First-principles data

HSE06@PBE predicts that the (100) face of AgInS2 (AIS) (Pna21) (10.5 Å slab) has a calculated Eg (direct) of 1.865 eV. Experimentally, bulk AgInS2 (orthorhombic, Pna21) has a band gap of 1.96 eV (single crystal).

vdW-DF-C09 gives a Zr_Bi center in BiAgSCl2 (Cmcm) (1/6 substitution) a calculated largest energy gap near the Fermi level of 1.059 eV and a calculated energy gap between occupied and unoccupied states of 0.000 eV.

HSE06 gives the (110) face of InN (indium(III) nitride) (F-43m) (10.6 Å slab) a calculated Eg (direct) of 1.088 eV. In the lab, bulk InN (zincblende, F-43m) shows a band gap of 0.61 eV (direct).

PBE+D3(BJ) gives a Se_Cl center (2-fold site) in HfCl4 (hafnium tetrachloride) (P-1) (1/24 substitution) a total magnetization of the cell of 1 μB and a maximum local spin moment of 0.492 μB.

r²SCAN gives Cd3MgO4 (Pm-3m) (remark: doubtful: the cell and its end members may not have kept one structure) a mixing enthalpy with respect to Fm-3m CdO and Fm-3m MgO of 106.4 meV atom⁻¹.

LDA gives ZrSiSe (P4/nmm) (remark: doubtful: it includes the strain energy of another functional's geometry) a ΔEf of -1.20 eV atom⁻¹.

MACE-MPA-0+D3(BJ) (machine-learned potential) predicts that the (010) face of Na2SeO4 (sodium selenate) (Fddd) (5.2 Å slab) has a surface formation energy of 0.54 J/m^2.

PBEsol gives AuPt (P4/mmm) a ρ_calc of 20.20 g/cm^3, an average distance from each atom to its closest neighbor of 2.817 Å, an average bond length from Pt to its 12 closest atoms of 2.835 Å and an average bond length from Au to its 12 closest atoms of 2.835 Å.

PBE predicts that Pb3Si2GeC6 (P31m) has a cell volume per atom of 14.7 Å3/atom.

vdW-DF-cx gives a Cu_Co center in fluorite-type cobalt disilicide (Fm-3m) (1/8 substitution) (remark: doubtful: it includes the strain energy of another functional's geometry) a substitution energy of 1.55 eV.

LDA gives a (11-20)-oriented slab of MgCa (slab thickness ca. 7 Å, Miller indices {110} referred to the underlying cubic lattice) a D(E) averaged from about 0.2 eV below to about 0.2 eV above EF of 1.012 states/eV per atom.

LDA gives the (110) surface of CrTiCN (P4/mmm) (8.3 Å film) (remark: doubtful) a surface formation energy of 1.41 J/m^2.

r²SCAN gives a Fe_Pt center (next to 2 S and 2 Te) in Pt3PdS3Te (Pm) (16.7% Fe-doped) (remark: doubtful: the moment doesn't fit the electron count, so bands are partly filled on this k-mesh) a total magnetization of the cell of 3.878 μB and a maximum local spin moment of 3.032 μB.

PBEsol gives the (100) face of TiGeO4 (Pmn21) (4.4 Å slab) a calculated electronic band gap of 0.93 eV.

LDA predicts that the (100) surface of GeSi5 (Imm2) (7.8 Å film, hydrogen-capped) (remark: doubtful: it includes the strain energy of another functional's geometry) has a surface energy referenced to the bulk and molecular H2 of 0.063 J/m^2.

AM05 predicts that a (0001)-oriented slab of Sb (antimony) (~15 Å thick) has a calculated electronic band gap of 0.00 eV.

GLLB-SC gives Y2O3 (R-3c) a calculated electronic band gap of 8.16 eV. In the lab, Y2O3 (cubic, Ia-3) shows a band gap of 5.6 eV.

LDA gives a Vac_Sr^{0} center in cubic strontium titanium oxide (35-atom cell, μi = μi(pure element)) an energy of formation of 9.31 eV.

LAK predicts that the (110) surface of zinc-blende CdTe (F-43m) (4.7 Å film) has an ionization potential of 5.57 eV. Measurements on it find an ionisation energy of 5.78 eV ((110) face).

PW91 predicts that the (11-20) face of CuBaP (P63/mmc) (6.3 Å slab) has an ionization potential of 2.81 eV.

r²SCAN predicts that W substituting for Mo in KMo3S3 (P63/m) (1 in 12) has a calculated energy gap between occupied and unoccupied states of 0.000 eV.

vdW-DF-C09 gives Rb substituting for K (site 2 of 2) in K2MoO4 (P-1) (1 in 8) a calculated largest energy gap near the Fermi level of 4.252 eV and a calculated energy gap between occupied and unoccupied states of 4.252 eV.

r2SCAN+D3(BJ) predicts that a freestanding sheet of BiSbSeTe2 (R3m) (2 monolayers) (remark: doubtful) has an EA of 5.02 eV.

PBE gives the (11-20) face of NiCoAs2 (P-3m1) (3.6 Å slab) a surface formation energy of 0.54 J/m^2.

vdW-DF-cx gives a freestanding sheet of ScAuSSe (P3m1) (2 monolayers) (remark: doubtful) a workfunction of 5.14 eV.

optB86b-vdW predicts that a sheet of WSTe (R3m) (2 layers) (remark: doubtful) has an ionization potential of 5.86 eV.

PBE+D3(BJ) gives a freestanding sheet of TaAsBr (R3m) (1-layer) a ΔEf of -0.26 eV atom⁻¹.

PBE+D3(BJ) gives a freestanding sheet of tetragonal stannous oxide (1-layer) a cleavage energy of 0.55 J/m^2.

HSE06@PBE predicts that a (110)-oriented slab of GaSb (gallium antimonide) (~11 Å thick) has an ionization potential of 4.76 eV.

PBE gives Na3LiBr2Cl2 (Cmm2) a calculated electronic band gap of 4.27 eV.

optB86b-vdW gives an Al_Co^{0} center (site 2 of 3) in Al9Co7 (Pm-3m) (simulation box of 32 atoms) a D(E) averaged from about 0.4 eV below to about 0.4 eV above EF of 0.507 states/eV per atom, a spin polarization ratio near the Fermi energy of 6.51 %, a total magnetization of the cell of 3.099 μB and a maximum local spin moment of 0.391 μB.

PBE gives Al3GaIn2N6 (P31m) a unit-cell parameter a of 5.689 Å, a c lattice constant of 5.362 Å, a ρ_calc of 5.130 g/cm^3, an average distance from each atom to its closest neighbor of 1.953 Å and a shortest interatomic contact of 1.890 Å.